DFT results

## frohbergite (FeTe₂)
SevenNet-0 (machine-learned potential) results
volume: 21.3 Å³ per atom
experimental value: volume = 21.44 Å³/atom (diffraction)

## HfN [I4/mmm, #139]
SCAN results
density of states within about 0.4 eV of the Fermi level: 0.296 states/eV per atom

## Sn2Pt2Se7S, sheet
DFT-PBEsol results
remark: doubtful
electron affinity: 4.74 eV

## Zn₂HfSnO₆ [R3, #146], Al atom occupying a Zn lattice site (site 1 of 2), 1 of 8 replaced
PET-OMat-S (machine-learned potential) results
substitution energy: -2.90 eV

## Co₂CdSi [P4/mmm, #123]
SevenNet-0 (machine-learned potential) results
formation energy: -0.23 eV per atom

## In₄GaAs₂Sb₃ [Cm, #8]
PET-OMAD-S (machine-learned potential) results
formation energy: -0.13 eV per atom

## CdZn₂S₂Se (100) [I-4m2, #119], 4.0 Å thick film
HSE06@PBE results
theoretical smallest direct gap: 3.244 eV

## SiC₂ [P-3m1, #164]
DFT-PBEsol results
formation energy: 0.39 eV per atom